Calculated properties

At the GFN1-xTB (tight binding) level, h-BN [P63/mmc] (+3.6% uniaxial strain along [1-100]) shows a calculated band gap of 3.92 eV. When unstrained BN (hexagonal, P63/mmc) is measured, the band gap is 5.8 eV (298 K). At the LDA level, GeO2 [I41/amd] shows a volume of 10.5 Å³/atom. As measured, GeO2 (P42/mnm) has a volume of 9.23 Å³/atom (diffraction). According to GGA-PBEsol, low quartz (silica) (ε_biax = -1% in the (0001) plane) has an energy relative to the unstrained cell of 0.704 meV/atom and a mean in-plane stress, positive in tension of -0.825 GPa. According to MACE-MPA-0 (machine-learned potential), CsKS [P42/mmc] (remark: without LO-TO splitting) has a top optical phonon of 152 cm-1. At the rMS-RPBEl level, NbVPd2 [P4/mmm] (constrained to the TaNbPd2 lattice) shows a calculated band gap of 0.00 eV. At the HSE level, K2NaIBr2 [Immm] shows a mean distance from Br to its 6 nearest neighbours of 3.267 Å. At the MACE-MPA-0 (machine-learned potential) level, InGa3P3Bi [R3m] (remark: doubtful: the cell is unstable against strain in DFT) shows a bulk modulus of 54 GPa. At the HSE06+D3 level, 3R-zinc indium sulfide (ε_biax = +0.5% in the (0001) plane) shows a lattice constant a of 3.897 Å, a lattice constant c of 36.68 Å, a density of 4.370 g/cm³, a mean distance to the nearest neighbour of 2.435 Å, a shortest distance from Zn to its first shell of neighbours of 2.303 Å and a longest distance from Zn to its first shell of neighbours of 2.623 Å. Measurements on unstrained ZnIn2S4 ((III)a layered polytype, R3m) find a density of 4.42 g/cm³. Measurements on unstrained ZnIn2S4 (ZnIn2S4 type, rhombohedral (hR7), R3m) find a = 3.85, c = 37.1 Å. At the r²SCAN level, BaAgO2 [Cmmm] (remark: doubtful) shows a density of 6.511 g/cm³. At the WC level, CuIn2PSe2 [I-4m2] (P = 8 GPa) shows a volume of 22.8 Å³/atom. According to r²SCAN+rVV10, ordered Ca2Ta0.5Nb0.5N3 [C2] has a hole mass (harmonic mean over directions) of 0.567 m_e. At the SevenNet-0 (machine-learned potential) level, MgLaNi2Bi2 [P-3m1] (remark: doubtful: it relaxed to a cell whose proportions differ from the given one's by over 8%) shows a lowest optical phonon at the zone centre (negative if imaginary) of 58.84 cm⁻¹.